Computed values

formula; space group; case; method; mean atomic volume [A^3/atom]; experiment
Y2Ti3MoO12; P-1, #2; -; r²SCAN; 11.4; -
Sr3As10P4; P21/c; -; r2SCAN+rVV10; 25.1; -
Ga3AlN4; Pmm2, #25; -; HSE; 11.1; -
PdTe2; Pa-3, #205; NSP calculation; r²SCAN; 24.8; PdTe2 (P-3m1): volume 23.90 Å³/atom (113 K, diffraction)
GaAsO4; I41md, #109; -; HSE; 9.5; GaAsO4 (P3121): volume 13.61 Å³/atom (173 K, diffraction)
Rb4Au3Br; Im-3m, #229; -; r2SCAN+rVV10; 33.2; -
La2GaI2; P-3m1, #164; -; r2SCAN+rVV10; 37.0; -
monoclinic As2Te3; -; -; r2SCAN+rVV10; 29.3; volume 28.47 Å³/atom (diffraction)